{"compound": "CsCl-type HfRu", "system": "+3% strain applied along the [111] axis", "method": "PBEsol", "atomic volume [Å³/atom]": 16.6, "experiment": "unstrained HfRu (Pm-3m): volume = 16.90 Å³/atom (diffraction)"}
{"compound": "cubic Ti₃Cu", "space_group": "Pm-3m", "system": "+0.5% isotropic strain within the (110) plane", "method": "SevenNet-0 (machine-learned potential)", "atomic volume [Å³/atom]": 15.7, "experiment": "unstrained Ti3Cu (P4/mmm): volume = 15.53 Å³/atom (diffraction)"}
{"compound": "trigonal ordered Cd₀.₅Zn₀.₅Se", "space_group": "P3m1", "method": "PBEsol", "atomic volume [Å³/atom]": 25.2}
{"compound": "spinel nickel germanate", "system": "+1.5% strain applied along the [110] axis", "method": "vdW-DF2", "atomic volume [Å³/atom]": 11.0}
{"compound": "trigonal ordered Hf₀.₇₅Ti₀.₂₅Se₁.₂₅Te₀.₇₅", "space_group": "P3m1", "system": "+1.6% strain applied along the [1-100] axis", "method": "r2SCAN+D3(BJ)", "atomic volume [Å³/atom]": 26.5}
{"compound": "tetragonal CrCoPt₂", "space_group": "P4/mmm", "system": "+1.5% isotropic strain within the (001) plane", "method": "HSE12s", "remark": "doubtful: it relaxed to a cell whose proportions differ from the given one's by over 8%", "atomic volume [Å³/atom]": 14.9, "experiment": "unstrained CrCoPt2 (P4/mmm): volume = 13.66 Å³/atom (diffraction)"}
{"compound": "orthorhombic C₄H₆I₂N₂Zn", "space_group": "Cmcm", "system": "at 4 gigapascals", "method": "LDA", "atomic volume [Å³/atom]": 12.8, "experiment": "C4H6I2N2Zn (Cmcm) at ambient pressure: volume = 17.37 Å³/atom (220 K, diffraction)"}
{"compound": "trigonal In₃Al₂BP₆", "space_group": "P3m1", "system": "at 4.5 gigapascals", "method": "MACE-MPA-0 (machine-learned potential)", "atomic volume [Å³/atom]": 21.0}
{"compound": "rutile vanadium dioxide", "space_group": "P4₂/mnm", "method": "r²SCAN", "atomic volume [Å³/atom]": 9.7, "experiment": "volume = 9.77 Å³/atom (diffraction)"}
{"compound": "PdNi7Si8", "space_group": "Cm", "system": "+1% biaxial strain in the (010) plane", "method": "MACE-MPA-0 (machine-learned potential)", "atomic volume [Å³/atom]": 12.5}
{"compound": "orthorhombic Ti₅VAg₈", "space_group": "Cmmm", "system": "+1.2% isotropic strain within the (001) plane", "method": "PBEsol", "remark": "not the ground state", "atomic volume [Å³/atom]": 16.6}
{"compound": "orthorhombic MnCoPt₆Ni", "space_group": "Fmm2", "method": "PET-OMat-S (machine-learned potential)", "atomic volume [Å³/atom]": 14.1}
{"compound": "hexagonal La₃TiSb₅", "space_group": "P6₃/mcm", "system": "-2% strain applied along the [11-20] axis", "method": "r²SCAN", "atomic volume [Å³/atom]": 27.9}
{"compound": "triclinic Ca₂AlCrF₁₀", "space_group": "P-1", "system": "at 6 gigapascals", "method": "PBEsol", "atomic volume [Å³/atom]": 11.6}
{"compound": "rhombohedral ordered PbS₀.₂₅Te₀.₇₅", "space_group": "R-3m", "system": "+1.5% isotropic strain within the (0001) plane", "method": "r²SCAN", "atomic volume [Å³/atom]": 33.1}
{"compound": "tetragonal BaSr₂MgP₂O", "space_group": "I4mm", "method": "r²SCAN", "atomic volume [Å³/atom]": 25.6}
{"compound": "hexagonal ordered Cs₀.₅Rb₀.₅LaO₂", "space_group": "P-6m2", "method": "LDA", "atomic volume [Å³/atom]": 19.3}
{"compound": "fergusonite LuNbO4", "space_group": "C2/c", "method": "r²SCAN", "atomic volume [Å³/atom]": 11.9}
{"compound": "Ru6PtNi2", "space_group": "P-3m1", "system": "at 1.5 GPa", "method": "r²SCAN", "atomic volume [Å³/atom]": 13.2}
{"compound": "monoclinic Sc₅Co", "space_group": "C2/m", "system": "-1% isotropic strain within the (001) plane", "method": "r²SCAN", "atomic volume [Å³/atom]": 21.4}
{"compound": "hexagonal LaLiIn", "space_group": "P6₃/mmc", "method": "r²SCAN", "atomic volume [Å³/atom]": 26.3}
{"compound": "rhombohedral In₆AlAs₆P", "space_group": "R3m", "method": "HSE06", "atomic volume [Å³/atom]": 27.1}
{"compound": "lithium niobate-type magnesium titanate", "system": "+1% isotropic strain within the (0001) plane", "method": "rigid-ion Morse (force field)", "atomic volume [Å³/atom]": 10.4, "experiment": "unstrained MgTiO3 (R-3): volume = 10.25 Å³/atom (diffraction)"}
{"compound": "tetragonal TaRuCo₂", "space_group": "I4/mmm", "system": "+1.6% isotropic strain within the (001) plane", "method": "r²SCAN", "atomic volume [Å³/atom]": 13.0}